| Formula | Symmetry | Case | experimental value | Theory | Remark | Result |
|---|---|---|---|---|---|---|
| tetragonal barium tungstate | - | starting from the I41/a structure | - | LAK | - | theoretical band gap 5.22 eV |
| L12 Rh3Nb | - | +3% equibiaxial strain in (110) | unstrained Rh3Nb (Pm-3m): volume = 14.34 Å³/atom (diffraction) | r²SCAN | - | volume 15.1 Å³ per atom |
| tetragonal Al3IrCo2 | P4/mmm | - | - | PBEsol | - | volume 12.0 Å³ per atom |
| hexagonal HfSiC2 | P63mc | - | - | PBEsol | - | lowest optical phonon at the zone centre (negative if imaginary) 44.44 cm⁻¹ |
| tetragonal Ti3Te2 | I4/mmm | - | - | rVV10 | - | bulk modulus 50 GPa |
| monoclinic Cd2MgSe3 | Cc | - | - | PBEsol | - | highest zone-centre vibration of the computed cell 282.7 cm⁻¹; energy of mixing from CdSe and MgSe in the F-43m structure 1.812 meV/atom |
| SrMg2Sb2 | P-3m1 | - | volume = 29.96 Å³/atom (diffraction) | LDA | - | volume 28.8 Å³ per atom |
| orthorhombic Ru3NbTa | Cmcm | - | - | r²SCAN | without LO-TO splitting | highest zone-center phonon frequency 257 cm⁻¹ |
| monoclinic ordered Ba0.125Sr0.875Sn2 | Pm | - | - | PET-OMAD-S (machine-learned potential) | - | shear modulus (Hill average) 12.19 GPa; Young's modulus (Hill average) 31.69 GPa; highest zone-centre vibration of the computed cell 171.8 cm⁻¹; energy of mixing from BaSn2 and SrSn2 in the Pnma structure 5.529 meV/atom; Poisson's ratio (Hill average) 0.300; longitudinal speed of sound in a polycrystal 2.691 km/s |
| rhombohedral PdAu5 | R32 | - | - | AM05 | doubtful: it includes the strain energy of another functional's geometry | formation energy -0.03 eV per atom |
| tetragonal Sn2RhRuBa2 | P-4m2 | in the unit cell of Ba2RuRhGe2 | - | PBEsol | - | mean distance to the nearest neighbour 2.823 Å; mean distance from the Sn site to its 4 nearest neighbours 2.588 Å |
| Mg7Se3Te4 | R3m | - | - | HSE06 | - | mean electron effective mass 0.22 electron masses |
| Ga3Al2As5 | R3m | - | Al0.40Ga0.60As (alloy, F-43m): band gap = 1.92 eV (film, 296 K, band-edge photoluminescence peak energy, composition by AES) | DD-r²SCANH | - | theoretical band gap 1.78 eV |
| HfZr3Pt2 | P4mm | - | - | r²SCAN+rVV10 | - | volume 19.6 Å³ per atom |
| Cd2STe | Pmn21 | at 1.5 GPa | - | PET-OMat-S (machine-learned potential) | - | volume 29.8 Å³ per atom |
| SrCaMgAsSb | Cmc21 | - | - | PBEsol | - | bulk modulus 40 GPa |
| RbSrSbCl6 | P312 | - | - | HSE06+BSE | - | binding energy of the lowest direct exciton 1.274 eV; energy of the lowest bright exciton 3.202 eV; refractive index at 589 nm with excitons 1.984 |
| cubic GaPdYMg | F-43m | - | - | PET-MAD-S 1.6 (machine-learned potential) | - | shear modulus (Hill average) 21.72 GPa; Young's modulus (Hill average) 59.41 GPa; elastic constant C11 99.99 GPa; elastic constant C12 62.02 GPa; elastic constant C44 23.77 GPa; Poisson's ratio (Hill average) 0.367 |
| monoclinic Al5Ni | C2/m | - | - | LDA | - | volume 14.2 Å³ per atom |
| hexagonal VRbCl3 | P63/mmc | - | volume = 25.77 Å³/atom (diffraction) | HSE03 | not the ground state; doubtful: it relaxed to a cell whose proportions differ from the given one's by over 8% | volume 27.5 Å³ per atom |
| rhombohedral ordered Cd0.75Zn0.25Se0.25Te0.75 | R3m | - | - | PET-OMAD-S (machine-learned potential) | - | formation energy -0.42 eV per atom |
| ZrScRh10 | C2/m | -2.25% uniaxial strain along [100] | - | LDA | - | theoretical band gap 0.00 eV |
| cubic AgY2Ga | Fm-3m | - | - | PET-OMAD-S (machine-learned potential) | - | formation energy -0.49 eV per atom |
| tetragonal ZnYSi | I41md | - | - | LDA | - | density of states within about 0.2 eV of the Fermi level 0.427 states/eV per atom |
| tetragonal AgTbTe2 | P-421m | at p = 1.5 GPa | - | PET-OMat-S (machine-learned potential) | - | volume 29.0 Å³ per atom |
| Al3NPAs | Imm2 | +1% uniaxial strain along [010], other dimensions held | - | LAK | - | energy relative to the unstrained cell 1.029 meV/atom; uniaxial stress, positive in tension 1.994 GPa |
| cubic SnAgRh2 | Fm-3m | - | - | PET-MAD-S 1.6 (machine-learned potential) | - | formation energy -0.24 eV per atom |
| tetragonal GaNiSc2 | P4/mmm | - | - | r²SCAN+rVV10 | - | volume 17.0 Å³ per atom |
| monoclinic PbBrI | P21/m | -1% equibiaxial strain in (100) | - | HSE06 | - | theoretical band gap 3.20 eV |
| In2AlGaSe4 | P1 | - | - | PBEsol+D3(BJ) | doubtful: it includes the strain energy of another functional's geometry | formation energy -0.43 eV per atom |
| hexagonal Ga2FeSi | P63/mmc | in the unit cell of FeAl2Si | - | HSE06 | without LO-TO splitting | highest zone-center phonon frequency 383 cm⁻¹ |
| InAl2B2N5 | Imm2 | -1.5% uniaxial strain along [001] | - | PBEsol | - | lowest optical phonon at the zone centre (negative if imaginary) 137.1 cm⁻¹ |